Mo1 Re1 S8 V2, two-dimensional structure, +1.5% in-plane uniaxial strain perpendicular to the shortest lattice vector
functional: r2SCAN
density of states within about 0.2 eV of the Fermi level: 0.343 states/eV per atom

Cd3 Hg1 S3 Se1 (No. 156)
functional: PET-OMat-S (machine-learned potential)
elastic constant C44: 15.05 GPa
Poisson's ratio (Hill average): 0.348
longitudinal speed of sound in a polycrystal: 3.655 km/s
transverse speed of sound in a polycrystal: 1.764 km/s
elastic Debye temperature: 196.2 K

Ge1 Si3 Ti3 Zr1 (No. 6)
functional: PW91
density of states within about 0.2 eV of the Fermi level: 0.312 states/eV per atom

Na3 Nb1 O8 (No. 121), +2% isotropic strain within the (001) plane
functional: PBE
lattice constant a: 6.339 Å
lattice constant c: 7.946 Å
density: 3.015 g/cm³
mean distance to the nearest neighbour: 1.779 Å
shortest distance from Na to its first shell of neighbours: 2.437 Å
longest distance from Na to its first shell of neighbours: 2.449 Å

CuPt-ordered InGaSb2 (No. 160), +2.4% isotropic strain within the (0001) plane
functional: PBE
strain normal to the (0001) plane: -1.251 %

Al1 Cl2 P2 Sb1 (No. 10)
functional: SevenNet-l3i5 (machine-learned potential)
remark: doubtful: it relaxed to a cell whose proportions differ from the given one's by over 8%
bulk modulus: 45 GPa

Dy1 Ir12 Mn16 (No. 160)
functional: PBE
volume: 15 Å³ per atom

Bi2 Cu9 Fe2 Sb1 (No. 38)
functional: PBE
net magnetic moment: 0.0 μB per atom

Co2 Fe5 Pt3 (No. 123)
functional: PBE
formation energy: -0.1 eV per atom

monoclinic InGaO3, +1.6% isotropic strain within the (001) plane
functional: PBEsol
lattice constant a: 13.21 Å
lattice constant b: 3.284 Å
lattice constant c: 5.963 Å
density: 6.107 g/cm³
mean distance to the nearest neighbour: 1.910 Å
shortest distance from In to its first shell of neighbours: 2.114 Å

Bi1 Na1 S2 (No. 166)
functional: PBE0@PBE
calculated band gap: 2.7 eV
experiment: Bi1 Na1 S2 (alloy, Fm-3m): band gap 1.4 eV (nanostructure, optical absorption)

HgZnSTe (P3m1)
functional: MACE-MPA-0 (machine-learned potential)
elastic constant C44: 13.82 GPa
Poisson's ratio (Hill average): 0.332
longitudinal speed of sound in a polycrystal: 3.298 km/s
transverse speed of sound in a polycrystal: 1.652 km/s
elastic Debye temperature: 180.9 K

Si4 Ti3 Zr1 (No. 6), +3.6% isotropic strain within the (001) plane
functional: LDA
calculated band gap: 0.0 eV

Mo1 W1 (No. 146), uniaxial [1-100] strain of -0.5%
functional: PBE
volume: 16 Å³ per atom

As1 Ni6 P3 Sc1 (No. 187), uniaxial [0001] strain of +2.4%
functional: PBE
lattice constant a: 6.659 Å
lattice constant c: 3.636 Å
density: 6.717 g/cm³
mean distance to the nearest neighbour: 2.319 Å
shortest distance from Ni to its first shell of neighbours: 2.191 Å
longest distance from Ni to its first shell of neighbours: 2.784 Å

B1 Re3 (No. 63), uniaxial [010] strain of +3%
functional: PET-OMat-S (machine-learned potential)
energy relative to the unstrained cell: 10.35 meV/atom
uniaxial stress, positive in tension: 8.947 GPa